Compound & Symmetry & Case & Method & Remark & Calculated band gap [eV] & experimental value \\
\hline
Sc3GaSe3S3 & R3 & - & hybrid DFT (HSE06) & - & 1.71 & - \\
C6F8O4 & P-1 & - & HSE06+D3 & - & 4.41 & - \\
NiCuAl4 & P3m1 & under biaxial strain of -3% in the (10-10) plane & DFT (r2SCAN) & - & 0.00 & - \\
Nb2Fe3Al & P4/mmm & - & DFT (PBEsol) & - & 0.00 & - \\
Sb2Se2Te & R-3m & under 0.5 GPa & TPSSh & - & 0.71 & - \\
TiBr2I2 & Cmmm & - & HSE06+D3(BJ) & - & 1.20 & - \\
In4GaB2N7 & Imm2 & - & DFT (r2SCAN) & - & 0.61 & - \\
ZrHf2Zn3 & P4/mmm & - & DFT (LDA) & - & 0.00 & - \\
InZrN2 & P4/mmm & same cell size and shape as YZrN2 & DFT (r2SCAN) & - & 0.00 & - \\
TiZr3O8 & P-4m2 & same cell size and shape as HfZr3O8 & hybrid DFT (HSE06) & - & 3.71 & - \\
C22H24S2 & P-1 & - & M08-SO & - & 5.84 & - \\
CoIn2 & Fddd & under 7.5 GPa & r2SCAN+SOC & - & 0.00 & - \\
Al4N2PAs & Pmm2 & - & HSE06+D3(BJ) & - & 0.51 & - \\
RbGeBi & P63mc & - & GAM & doubtful: the gap is so narrow that the bands may be crossed or inverted & 0.09 & - \\
cubic cesium lead chloride & - & under biaxial strain of -2% in the (001) plane & GW (G0W0 from LDA) & - & 2.82 & - \\
Ga4Bi2SeS & I-4m2 & - & OFR2 & - & 0.00 & - \\
ZrRuFeGe & F-43m & - & hybrid DFT (HSE06) & - & 1.41 & - \\
ZrFeOs2B2 & Cmmm & spins parallel & DFT (r2SCAN) & - & 0.00 & - \\
Cd6S2Se3Te & Pm & +1.6% axial strain along [001] at fixed cross-section & HSE06@PBE & - & 1.00 & - \\
Cu4PbSiS4Se2 & Cm & -3.6% biaxial strain in (001), no Poisson relaxation & DFT (PBEsol) & - & 0.00 & - \\
Ba2MgBi2 & Cmc21 & uniaxial strain ε = -2.4% along [010] & HLE17 & - & 1.02 & - \\
Nb2AsP & Cm & uniaxial strain ε = +3% along [001] & PBEsol+SOC & - & 0.00 & - \\
Pb4SSeTe2 & Imma & - & PBEsol0 & - & 1.48 & - \\
HgZnSeTe & P-4m2 & - & DFT (r2SCAN) & - & 0.27 & - \\
LiGaSnSe4 & Aem2 & - & r2SCANh & - & 1.92 & - \\
Ga8TeSe4S3 & P3m1 & -2.4% biaxial strain in the (0001) plane, other dimensions held & GW (G0W0 from r2SCAN) & - & 1.03 & - \\
C14H12F12I2N2 & P-1 & under 6 GPa & HISS & - & 5.51 & - \\
TaPd6Zn & P4/mmm & under 6 GPa & hybrid DFT (HSE06) & - & 0.00 & - \\
C4H12As10S8 & P-1 & under 2 GPa & HSE06+D3 & - & 1.84 & - \\
GeSe & P63/mmc & at 1 GPa & rMS-RPBEl & - & 0.00 & GeSe (orthorhombic) at ambient pressure: band gap 1.2 eV (approximate value) \\
β-gallium telluride & - & - & HSE06+D3(BJ) & - & 0.90 & GaTe (P63/mmc): smallest direct gap 1.45 eV (film, optical transmission) \\
FeSeO & P21/c & at 15 GPa & DFT (PBEsol) & - & 0.43 & - \\